First-principles data

Calculations on F6Rb2Sn (P-3) with PBE yield a me* of 0.70 m₀.
Calculations on a two-dimensional (2D) nanosheet of FeS (on the lattice of FeSe) with LDA (remark: doubtful) yield a work function φ of 5.1 eV.
With TPSS, we obtain for a two-dimensional (2D) nanosheet of BiSSbTe2 (-0.5% biaxial strain in its plane) an electron affinity (EA) of 4.4 eV.
Calculations on BrClCu2 (P3m1) with optB88-vdW yield a lowest optical phonon frequency at Γ (imaginary shown as negative) of -29.66 cm-1.
Calculations on K2NbO6Sb (P4/mmm) with PBEsol yield a calculated VBM–CBM gap of 0.6 eV.
Calculations on AuLiS (Fddd) (+3% biaxial strain in the (100) plane, other dimensions held) with HSE06@PBE yield a calculated VBM–CBM gap of 2.3 eV.
With PBEsol, we obtain for AgCl2Rb (P4/mmm) a lowest optical phonon frequency at Γ (imaginary shown as negative) of -102.6 cm-1.
With revPBE, we obtain for NiPb2 (Pnnm) a calculated VBM–CBM gap of 0.0 eV.
Calculations on HfO4Si (F-43m) with PBE (remark: without LO-TO splitting) yield a highest Γ-point phonon frequency of 1055 cm-1. As measured, HfO4Si (I41/amd) has a highest zone-centre phonon of 1018 cm⁻¹ (Raman spectroscopy).
With PBEsol, we obtain for cubic double perovskite Ba2O6WZn (-1.2% uniaxial strain along [110]) (remark: doubtful) a me* of 1.44 m₀.
With PBEsol, we obtain for HfMg4O8Si (F-43m) a me* of 0.38 m₀.
Calculations on L10 VIr (P4/mmm) (+1.5% biaxial strain in the (001) plane, other dimensions held) with PBE yield a lowest optical phonon frequency at Γ (imaginary shown as negative) of 145.6 cm-1.